Within CHGNet 0.3.0 (machine-learned potential), a free-standing 2D crystal of GeSSe (in-plane uniaxial ε = -1.2%, ⊥ shortest lattice translation) (remark: without LO-TO splitting) is found to have a highest optical phonon frequency at Γ of 309 1/cm.
Experiment gives unstrained GaSe (γ, R3m) a highest zone-centre phonon of 307.4 cm⁻¹ (single crystal, 298 K, A1 mode, Raman scattering). Within PBE+D3(BJ), 3R-GaSe ((0001) biaxial strain, ε = +3%) (remark: without LO-TO splitting) is found to have a highest optical phonon frequency at Γ of 296 1/cm.
When ZrS2 (P-3m1) is measured, the highest zone-centre phonon is 335 cm⁻¹ (Raman at room temperature). ZrS2 (space group P42/nmc) was studied in r²SCAN (remark: without LO-TO splitting), where its highest optical phonon frequency at Γ equals 379 1/cm.
ordered ZnSe0.5Te0.5 (space group P3m1) was studied in PBE+D3+U (remark: without LO-TO splitting), where its highest optical phonon frequency at Γ equals 212 1/cm.
In experiments on unstrained BaTiO3 (P4mm), the highest zone-centre phonon is 515 cm⁻¹ (single crystal, Raman). Within rigid-ion Morse (force field), cubic perovskite BaTiO3 ((001) biaxial strain, ε = +1%) (remark: without LO-TO splitting) is found to have a highest optical phonon frequency at Γ of 643 1/cm.
ordered CdS0.5Se0.5 (space group P-4m2) ((001)-plane biaxial strain: +4.5%, cell clamped out of plane) was studied in Stillinger-Weber (force field) (remark: without LO-TO splitting), where its highest optical phonon frequency at Γ equals 346 1/cm.
In the lab, BaSnO3 (cubic perovskite, Pm-3m) shows a highest zone-centre phonon of 723 cm⁻¹ (single crystal, LO3 mode, flux-grown, far-IR spectroscopy). Within rigid-ion Morse (force field), cubic BaSnO3 (space group Pm-3m) (+1.5% axial strain in the [110] direction) (remark: without LO-TO splitting) is found to have a highest optical phonon frequency at Γ of 672 1/cm.
BiOBr (space group Pnma) (+2.25% biaxial strain in the (001) plane) was studied in r²SCAN (remark: without LO-TO splitting), where its highest optical phonon frequency at Γ equals 509 1/cm.
Within GFN1-xTB (tight binding), hcp Ir (space group P63/mmc) (remark: without LO-TO splitting) is found to have a highest optical phonon frequency at Γ of 104 1/cm.
Within LDA, YScGaN3 (space group P3m1) (remark: without LO-TO splitting) is found to have a highest optical phonon frequency at Γ of 625 1/cm.
When HfO2 (monoclinic, P21/c) is measured, the highest zone-centre phonon is 774 cm⁻¹ (highest Raman-active mode, Raman spectroscopy). rutile HfO2 (space group P42/mnm) was studied in LDA (remark: doubtful; without LO-TO splitting), where its highest optical phonon frequency at Γ equals 807 1/cm.
Within PBEsol, ordered PbZr0.5Ti0.5O3 (space group I4mm) (+1.6% axial strain in the [001] direction) (remark: without LO-TO splitting) is found to have a highest optical phonon frequency at Γ of 796 1/cm.
When Sn0.125Ge0.875 (alloy, diamond cubic, biaxially strained, Fd-3m) is measured, the highest zone-centre phonon is 295 cm⁻¹ (film, 125 K, Raman spectroscopy). ordered Sn0.125Ge0.875 (space group P-43m) was studied in MACE-MPA-0 (machine-learned potential) (remark: without LO-TO splitting), where its highest optical phonon frequency at Γ equals 252 1/cm.
PbHfO2S (space group P4/mmm) (under 9 GPa pressure) was studied in PBE (remark: without LO-TO splitting), where its highest optical phonon frequency at Γ equals 534 1/cm.
Within PW91, CdAs2 (space group I4122) (remark: without LO-TO splitting) is found to have a highest optical phonon frequency at Γ of 252 1/cm.
Within PET-OMat-S (machine-learned potential), CoCu4 (space group R-3m) (remark: without LO-TO splitting) is found to have a highest optical phonon frequency at Γ of 257 1/cm.